DFT results

[HSE06] OsSrO3 [C2/m], (001) facet, 12.3 Å slab: calculated E_g^dir = 0.667 eV
[HISS] PdCoLaP2, slab model of the (110) surface, film thickness ca. 8 Å, Miller indices {100} in the underlying tetragonal lattice, Ni substitution at the outermost Co positions: electron work function = 4.14 eV
[BLYP] TiFe2Rh, (110) film, about 8 Å thick, with Os for the outermost Fe: magnetization M = 0.67 μB per atom
[PBEsol] AuAg7Ti4 [I4mm]: density of electronic states g(E) within roughly 0.4 eV on either side of the Fermi level = 0.522 states/eV per atom
[HSE06+D3(BJ)] GaIn7Se4S4 [P1], V(In)^0 (site 2 of 7), 32 atoms per supercell (remark: doubtful): total spin magnetic moment of the cell = 0.999 μB
[SevenNet-0 (machine-learned potential)] Sr2InAuN2 [P4mm]: cell volume per atom = 19.9 Å³/atom
[r²SCAN] SnTiS4 [Pnc2], Al(Sn), on 1 of 4 sublattice sites: unit-cell parameter a = 6.180 Å, cell parameter along the b axis = 5.493 Å, c lattice constant = 7.102 Å, avg. dopant–NN distance (6 neighbors) = 2.418 Å, ΔV_atom/V_atom = -2.845 %
[Stillinger-Weber (force field)] Zn2HgS2Te [Imm2]: Voigt–Reuss–Hill shear modulus = 27.20 GPa, Hill-averaged Young's modulus = 73.14 GPa, isotropic Poisson ratio (VRH) = 0.345, longitudinal wave velocity of the polycrystalline aggregate = 4.374 km/s, polycrystalline transverse sound velocity = 2.130 km/s, Debye temperature from elastic constants = 246.5 K
[HSE06] Ni2PtW [I-4m2], (100) facet, 7.3 Å slab: density of electronic states g(E) within roughly 0.2 eV on either side of the Fermi level = 0.434 states/eV per atom
[PBEsol] CuAg3Ge4P4S4 [R3m]: ΔE_f = -0.13 eV atom⁻¹
[r2SCAN+D3(BJ)] InCuO3 [R3m]: density of electronic states g(E) within roughly 0.4 eV on either side of the Fermi level = 0.355 states/eV per atom
[LDA] Tl2CaBr4 [P-1], V(Tl)^0, 35 atoms per supercell, pure elements as reference (remark: doubtful: it includes the strain energy of another functional's geometry): formation energy E_f = 2.44 eV
[r2SCAN+rVV10] Al2CuAg2 [R3m], (11-20) facet, 4.3 Å slab (remark: doubtful: it includes the strain energy of another functional's geometry): surface formation energy = 1.37 J m⁻²
[PET-OMat-S (machine-learned potential)] V2Mo3Cr4 [P-3m1], (10-10) surface, 10.9 Å film: surface formation energy = 3.09 J m⁻²
[PBEsol] InPd3 [P6_3/mmc]: ΔE_f = -0.45 eV atom⁻¹; vs lab value: InPd3 (I4/mmm): formation enthalpy = -212.6 kJ/mol (powder, 320 K, liquid-tin solution calorimetry)
[PET-OMAD-S (machine-learned potential)] In5TiZr4 [P4/mmm] (remark: without LO-TO splitting): maximum zone-center phonon frequency (no LO-TO splitting) = 215 1/cm